{"compound": "WMo2", "space_group": "Fmmm, orthorhombic", "system": "(001) facet, 13.4 Å thick film", "method": "PET-MAD-S 1.6 (machine-learned potential)", "γ_surf [J/m2]": 2.98}
{"compound": "MgTaNbO6", "space_group": "P4_2nm, tetragonal", "system": "(100) facet, 7.2 Å thick film", "method": "MACE-MPA-0+D3(BJ) (machine-learned potential)", "γ_surf [J/m2]": 1.24}
{"compound": "ordered Zr0.25Hf0.5Ti0.25O2", "space_group": "C222, orthorhombic", "method": "PBEsol", "remark": "doubtful: it includes the strain energy of another functional's geometry", "mixing energy relative to ZrTi3O8 and ZrHf3O8 in the C222 structure [meV/atom]": 13.05}
{"compound": "Cu3Au-type HfIr3", "system": "neutral iridium-site vacancy, 32-site supercell", "method": "r²SCAN", "DOS near E_F (about ±0.4 eV) [states/eV per atom]": 0.745}
{"compound": "VNiSi", "space_group": "F-43m, cubic", "method": "MACE-MPA-0 (machine-learned potential)", "softest optical mode frequency at q = 0 (negative if unstable) [cm⁻¹]": 195.2}
{"compound": "CoCu", "space_group": "P-6m2, hexagonal", "system": "(11-20) facet, 5.0 Å thick film", "method": "PBE", "average nearest-neighbor distance [Å]": 2.389, "geometric slab thickness excluding atomic radii [Å]": 3.719, "shortest interatomic distance [Å]": 2.337}
{"compound": "ordered Cd0.5Zn0.5S", "space_group": "R3m, rhombohedral", "system": "(11-20) facet, 3.9 Å thick film", "method": "MACE-MPA-0 (machine-learned potential)", "γ_surf [J/m2]": 0.25}
{"compound": "Ag", "system": "(111) film, about 7 Å thick, with Fe for the outermost Ag", "method": "PBE", "work function φ [eV]": 4.33}
{"compound": "AlBN2", "space_group": "Cm, monoclinic", "method": "MACE-MPA-0 (machine-learned potential)", "atomic volume [Å³/atom]": 9.0}
{"compound": "ordered Cd0.25Zn0.75S", "system": "(11-20)-cut slab, film thickness ~8 Å, plane indexed on the ordered lattice, O replacing the outermost S atoms", "method": "HSE06@PBE", "computed electronic band gap [eV]": 3.07}
{"compound": "ordered In0.5Al0.5As", "space_group": "R3m, rhombohedral", "system": "neutral aluminum-site vacancy (site 1 of 2), 32-atom supercell, referenced to the pure elements", "method": "PBE", "remark": "doubtful: it includes the strain energy of another functional's geometry", "ΔE_f [eV]": 3.22}
{"compound": "FeNiB2", "space_group": "I-4m2, tetragonal", "system": "(100) facet, 7.4 Å thick film", "method": "PBE", "computed electronic band gap [eV]": 0.00}
{"compound": "M'-type yttrium orthotantalate", "system": "neutral yttrium-site vacancy, 24-site supercell", "method": "PBE", "average outward displacement of the defect's nearest neighbors [Å]": 0.161, "greatest distance moved by any host atom [Å]": 0.291}
{"compound": "zinc-blende aluminium nitride", "method": "PBEsol", "unit-cell parameter a [Å]": 4.378, "D_calc [g/cc]": 3.245, "average nearest-neighbor distance [Å]": 1.896, "Al–neighbour distance averaged over the 4 closest atoms [Å]": 1.896, "experiment": "a = 4.373 Å (zincblende); AlN (hexagonal, P63mc): density = 3.25 g/cm³ (293 K)"}
{"compound": "ScGe2SbSe5", "space_group": "P3m1, trigonal", "method": "rev-vdW-DF2", "atomic volume [Å³/atom]": 24.0}
{"compound": "ordered In0.5Al0.5P", "space_group": "P-4m2, tetragonal", "system": "cadmium at the aluminum position, 1 in every 8 substituted", "method": "PBE+D3(BJ)", "remark": "doubtful: it includes the strain energy of another functional's geometry", "substitution energy E_sub [eV]": 1.92}
{"compound": "ordered W0.5Mo0.5SO", "space_group": "Cmmm, orthorhombic", "method": "PET-MAD-S 1.6 (machine-learned potential)", "shear modulus (VRH average) [GPa]": 95.08, "Young's modulus E in the Hill approximation [GPa]": 247.8, "highest Γ-point phonon frequency of the simulation cell [cm⁻¹]": 610.3, "isotropic Poisson ratio (VRH)": 0.303, "polycrystalline longitudinal sound velocity [km/s]": 6.828, "shear sound speed (polycrystalline) [km/s]": 3.630}
{"compound": "NbWReS6", "system": "neutral sulfur-site vacancy (next to 2 Nb and 1 W) in a sheet, 27-site supercell", "method": "LDA", "IP [eV]": 5.84}
{"compound": "ZrN", "space_group": "Immm", "method": "MACE-MPA-0 (machine-learned potential)", "atomic volume [Å³/atom]": 12.2, "experiment": "ZrN (Fm-3m): volume = 11.99 Å³/atom (diffraction)"}
{"compound": "ordered GaSe0.5S0.5", "space_group": "P3m1, trigonal", "system": "2D sheet, 1 layer thick", "method": "HSE06@PBE", "computed electronic band gap [eV]": 3.13}
{"compound": "gallium monosulfide (GaS)", "space_group": "P-6m2, hexagonal", "system": "2D sheet, 1 layer thick", "method": "PBE+D3(BJ)", "IP [eV]": 6.26, "experiment": "GaS (P63/mmc): ionisation energy = 6.5 eV"}
{"compound": "L10 AgAu", "space_group": "P4/mmm", "system": "(101) surface, 9.6 Å film", "method": "RPBE", "DOS near E_F (about ±0.2 eV) [states/eV per atom]": 0.302}
{"compound": "W2MoS5Se", "system": "bromine at the sulfur position (site 4 of 5) in a sheet, 1 in every 15 substituted", "method": "WC", "remark": "doubtful", "electron affinity (EA) [eV]": 4.44}
{"compound": "ordered CuIn0.5Al0.5O2", "space_group": "C2/m, monoclinic", "method": "PBE", "shear modulus (VRH average) [GPa]": 52.56, "Young's modulus E in the Hill approximation [GPa]": 140.0, "isotropic Poisson ratio (VRH)": 0.332}